Si5C (Imm2), at 4.5 GPa by DFT-PBEsol => a-axis length 3.480 angstrom, b lattice parameter 10.70 angstrom, lattice constant c 5.030 angstrom, density ρ 2.703 g cm⁻³, mean nearest-neighbour distance 2.034 angstrom, shortest Si–X distance (X in the first shell) 1.884 angstrom
orthorhombic Au3Ag (Pmm2, #25) by DFT-r2SCAN => a-axis length 2.919 angstrom, b lattice parameter 4.803 angstrom, lattice constant c 4.992 angstrom, density ρ 16.58 g cm⁻³, mean nearest-neighbour distance 2.889 angstrom, shortest Au–X distance (X in the first shell) 2.887 angstrom
full-Heusler LuPd2Sn by DFT-r2SCAN => a-axis length 6.665 angstrom, density ρ 11.36 g cm⁻³, mean nearest-neighbour distance 2.886 angstrom, shortest Sn–X distance (X in the first shell) 2.886 angstrom, longest center-to-vertex distance in the Sn coordination polyhedron 2.886 angstrom; vs experiment: a = 6.64 Å (polycrystal, powder X-ray diffraction)
orthorhombic ordered Ba3Si0.5Ge0.5O (Imm2, #44), P = 2 GPa by DFT-HSE06 => a-axis length 7.450 angstrom, b lattice parameter 10.59 angstrom, lattice constant c 7.471 angstrom, density ρ 5.389 g cm⁻³, mean nearest-neighbour distance 2.791 angstrom, average distance from the Ba site to its 2 nearest neighbors 2.685 angstrom
trigonal Fe2Co3Ge (P-3m1, #164), uniaxial strain ∥ [0001]: -2% by DFT-r2SCAN => a-axis length 4.045 angstrom, lattice constant c 4.853 angstrom, density ρ 8.720 g cm⁻³, mean nearest-neighbour distance 2.414 angstrom, shortest Fe–X distance (X in the first shell) 2.408 angstrom, longest center-to-vertex distance in the Fe coordination polyhedron 2.855 angstrom
Ta4CoSi (I422), +1.6% uniaxial strain along [110] by DFT-r2SCAN => a-axis length 6.192 angstrom, lattice constant c 4.950 angstrom, density ρ 14.19 g cm⁻³, mean nearest-neighbour distance 2.581 angstrom, shortest Co–X distance (X in the first shell) 2.475 angstrom, longest center-to-vertex distance in the Co coordination polyhedron 2.649 angstrom
InGaN2 (P3m1), at 6 GPa by DFT-r2SCAN => a-axis length 3.322 angstrom, lattice constant c 5.457 angstrom, density ρ 6.765 g cm⁻³, mean nearest-neighbour distance 1.975 angstrom, shortest In–X distance (X in the first shell) 2.086 angstrom, longest center-to-vertex distance in the In coordination polyhedron 2.151 angstrom
VW (Fd-3m), +1.5% biaxial strain in the (111) plane by DFT-r2SCAN => a-axis length 6.182 angstrom, density ρ 13.21 g cm⁻³, mean nearest-neighbour distance 2.613 angstrom, shortest W–X distance (X in the first shell) 2.620 angstrom, longest center-to-vertex distance in the W coordination polyhedron 2.696 angstrom, out-of-plane strain normal to (111) -1.683 %